crystal	space group	system	method	remark	result	expt.
monoclinic TaMg$_2$N$_3$	C2/c	+0.75% uniaxial strain along [010]	DFT-LDA	-	hole effective mass (harmonic mean over directions) 0.598 m₀	-
BN	F-43m	-	DFT-LDA	-	hole effective mass (harmonic mean over directions) 0.524 m₀	-
tetragonal GaNi$_9$Sc$_2$	P4/mmm	-2.4% biaxial strain in the (001) plane	MACE-MPA-0 (machine-learned potential)	-	atomic volume 12.1 Å³ per atom	-
tetragonal PtPd$_2$V$_3$	P4/mmm	-	AM05	-	average DOS within approximately ±0.2 eV of the Fermi level 0.850 states/eV per atom	-
Co2PdFe4	I4mm	-0.8% biaxial strain in the (110) plane	r2SCAN meta-GGA	-	average DOS within approximately ±0.2 eV of the Fermi level 0.502 states/eV per atom; spin polarization around the Fermi energy -52.48 %; highest spin moment of any atom 3.111 μ_B; E$_{strained}$ − E$_{unstrained}$ 1.518 meV atom⁻¹; mean in-plane normal stress in the tension-positive convention -2.647 GPa	-
tetragonal InPt$_6$Mn	P4/mmm	+5.4% shear strain between [110] and [001]	r2SCAN+SOC	-	net spin moment 0.55 Bohr magnetons per atom	-
Zr5Ga2C3	R-3m	-	DFT (PBEsol)	-	calculated E$_{gap}$ 0.00 eV	-
LiLa2NbO6	P21/c	+1% uniaxial strain along [001]	optB88-vdW	-	m$_e$* 2.03 m₀	-
Mn3WO8	P2	-	r2SCAN meta-GGA	not the ground state	average W-site bond length (6 nearest neighbors) 1.930 angstrom	-
triple perovskite barium cobalt niobate	-	-	HSE06 hybrid DFT	-	highest spin moment of any atom 2.719 μ_B	ordered moment 0.97 μB (for Co, 0.24 K, neutron powder diffraction)
rhombohedral WSc$_6$O$_{12}$	R$\bar{3}$	+1.2% biaxial strain in the (0001) plane	DFT (PBEsol)	-	atomic volume 11.4 Å³ per atom	unstrained WSc6O12 (R-3): volume 11.66 Å³/atom (diffraction)
rhombohedral SnInTe	R$\bar{3}$m	-	optB88-vdW	-	formation energy from the elements -0.19 eV atom⁻¹	-
rhombohedral Pd$_2$Pt$_7$La$_3$	R$\bar{3}$m	-	DFT-LDA	doubtful: it includes the strain energy of another functional's geometry	formation energy from the elements -0.90 eV atom⁻¹	-
monoclinic NbSc$_2$LiO$_6$	P2$_1$/c	-	SevenNet-0 (machine-learned potential)	-	atomic volume 11.5 Å³ per atom	-
monoclinic FeRuP$_2$	P2$_1$/m	+0.5% biaxial strain in the (001) plane	r2SCAN meta-GGA	-	average DOS within approximately ±0.2 eV of the Fermi level 0.331 states/eV per atom; spin polarization around the Fermi energy -17.80 %; highest spin moment of any atom 0.605 μ_B	-
rhombohedral Al$_2$In$_6$N$_3$As$_5$	R3m	-	PET-OMat-S (machine-learned potential)	-	lowest zone-centre optic mode frequency (negative when imaginary) 15.06 cm^-1	-
monoclinic HgAu$_2$SiS$_3$Se	Cm	on the lattice of Ag2HgSiS3Se	evGW0@r2SCAN	-	calculated lowest direct band-gap energy E$_{dir}$ 1.195 eV	-
YPd5Se	P4/mmm	-	PET-OMAD-S (machine-learned potential)	-	atomic volume 16.8 Å³ per atom	-
hexagonal TiCsI$_3$	P6$_3$/mmc	+2% biaxial strain in the (10-10) plane	MACE-MPA-0 (machine-learned potential)	-	atomic volume 42.3 Å³ per atom	-
orthorhombic chromium monoboride	Cmcm	+3% shear strain between [001] and [100]	r2SCAN meta-GGA	-	calculated E$_{gap}$ 0.00 eV	unstrained CrB (orthorhombic, Bf type, Cmcm): band gap 0 eV (metallic, no gap)
orthorhombic Nb$_3$GeN	Cmcm	-	PET-OMat-S (machine-learned potential)	-	lowest zone-centre optic mode frequency (negative when imaginary) 110.2 cm^-1	-
Cs2KRbMg2Cd2Sb4	Fmm2	-1.2% uniaxial strain along [100]	r2SCAN meta-GGA	-	atomic volume 35.3 Å³ per atom	-
trigonal CdZnNaKSbAs	P3m1	-	DFT-LDA	-	atomic volume 25.3 Å³ per atom	-
TaW3Se8	P-6m2	+1% uniaxial strain along [11-20]	rev-vdW-DF2	-	average DOS within approximately ±0.4 eV of the Fermi level 0.224 states/eV per atom; E$_{strained}$ − E$_{unstrained}$ 0.999 meV atom⁻¹; tension-positive uniaxial stress 1.604 GPa	-
tetragonal ordered In$_{0.8}$Ga$_{0.2}$N	I4/m	+1.6% uniaxial strain along [100]	DFT (PBEsol)	-	E$_{strained}$ − E$_{unstrained}$ 2.031 meV atom⁻¹; tension-positive uniaxial stress 3.434 GPa	-
Na2BrI	R-3m	-	DFT (PBEsol)	-	Voigt–Reuss–Hill shear modulus 10.60 GPa; Young's modulus (Voigt–Reuss–Hill average) 26.96 GPa; total energy with respect to the Imma structure -5.97 meV atom⁻¹; polycrystalline Poisson's ratio ν (Hill average) 0.271; polycrystalline longitudinal sound velocity 3.067 km s⁻¹	-
rhombohedral AlTi$_3$Mn$_2$S$_8$	R$\bar{3}$m	-	r2SCAN meta-GGA	-	average DOS within approximately ±0.4 eV of the Fermi level 0.410 states/eV per atom; spin polarization around the Fermi energy -90.54 %; highest spin moment of any atom 4.218 μ_B	-
rhombohedral ordered Sr$_{0.8}$Ca$_{0.2}$Te	R$\bar{3}$m	-	HSE06 hybrid DFT	-	calculated lowest direct band-gap energy E$_{dir}$ 3.307 eV	-
orthorhombic FeLuGe$_2$	Cmcm	-4.5% biaxial strain in the (001) plane, other dimensions held	HSE06 hybrid DFT	-	calculated E$_{gap}$ 0.00 eV	-
tetragonal SnGe$_3$SSe$_3$	I4mm	-	SCAN	-	hole effective mass (harmonic mean over directions) 1.219 m₀	-
Cd4Zn4Se7Te	Pmm2	-	PET-OMat-S (machine-learned potential)	without LO-TO splitting	highest optical phonon frequency at Γ 207 cm^-1	-
rhombohedral CS$_{14}$	R$\bar{3}$m	at 2 GPa	r2SCAN+rVV10	-	atomic volume 22.6 Å³ per atom	CS14 (R-3m) at ambient pressure: volume 25.30 Å³/atom (diffraction)